DFT results

Formula, Space group, Case, measured, Functional, Remark, Result
Be2Hf2AlSb, "P-6m2, No. 187", biaxially strained by -1.6% in the (0001) plane, -, LDA, -, lattice constant a 3.853 Å; lattice constant c 7.165 Å; density 9.439 g/cm³; mean distance to the nearest neighbour 2.419 Å; shortest distance from Hf to its first shell of neighbours 2.807 Å; longest distance from Hf to its first shell of neighbours 2.907 Å
hexagonal close-packed Mo, -, -, -, MACE-MPA-0 (machine-learned potential), -, energy relative to the bcc structure 431.5 meV/atom
cubic NbC, -, -, volume = 11.16 Å³/atom (diffraction), LDA, "doubtful: the pseudopotential, basis or grid may have caused an error", volume 11.0 Å³/atom
LiBe2CdGe, "P4/nmm, No. 129", -, -, PET-OMAD-S (machine-learned potential), -, volume 15.3 Å³/atom
SnSSe, -, "isolated sheet, uniaxial Δa/a_0 = +2.4%, with a the shortest lattice vector", -, HSE06@PBE, doubtful, ionization potential 6.90 eV
Fe3CoNi2, Pmmm, at 2.5 GPa, -, PBE, -, density of states within about 0.2 eV of the Fermi level 0.879 states/eV per atom; spin polarisation near the Fermi level -55.11 %; largest spin moment on one atom 2.633 μB
SnGeC14, "P-4m2, No. 115", -, -, SevenNet-l3i5 (machine-learned potential), without LO-TO splitting, highest zone-center phonon 1067 cm-1
GaB5N4P2, "P3m1, No. 156", -, -, PBE+D3(BJ), -, density 3.137 g/cm³; mean distance to the nearest neighbour 1.669 Å; lattice constant a 2.677 Å; lattice constant c 20.62 Å; mean distance from the Ga site to its 3 nearest neighbours 1.808 Å